Simulation summary

formula	symmetry	system	expt.	method	remark	result
wurtzite InN	#186	+3% uniaxial strain along [0001]	InN (F-43m): highest zone-centre phonon 457 cm⁻¹ (film, Raman scattering)	GFN1-xTB (tight binding)	without LO-TO splitting	highest Γ-point phonon frequency 426 cm^-1
trigonal ordered Cd0.5Zn0.5S	#156	-	-	SevenNet-l3i5+D3(BJ) (machine-learned potential)	-	volume per atom 22.3 Å³ per atom
tetragonal ordered Sc0.5In0.5N	#123	-	-	DFT (PBE)	-	volume per atom 12.5 Å³ per atom
tetragonal rutile SnO2	-	+1.2% shear strain between [001] and [100]	unstrained SnO2 (rutile, P42/mnm): highest zone-centre phonon 776 cm⁻¹ (single crystal, B2g, Raman)	DFT-LDA	without LO-TO splitting	highest Γ-point phonon frequency 749 cm^-1
VRuSb	F-43m	on the lattice of NbRuSb	-	DFT (PBE)	-	VRH Poisson's ratio 0.344; polycrystalline longitudinal sound velocity 4.688 km/s; polycrystalline shear wave velocity 2.287 km/s; θD from elastic constants 283.5 K
2H-GaAs	-	-2.25% uniaxial strain along [11-20]	unstrained GaAs (zincblende, F-43m): band gap 1.43 eV	GW (G0W0@PBE)	-	calculated Eg^dir 1.342 eV
Ge2Ti2Te5	P-3m1	+3% uniaxial strain along [11-20]	-	rev-vdW-DF2	-	mean lateral strain ε_lat -0.872 %
Mo2S3Se	-	sheet, -0.75% uniaxial strain along a shortest lattice vector	-	r2SCAN meta-GGA	-	resulting in-plane strain in the transverse direction 0.191 %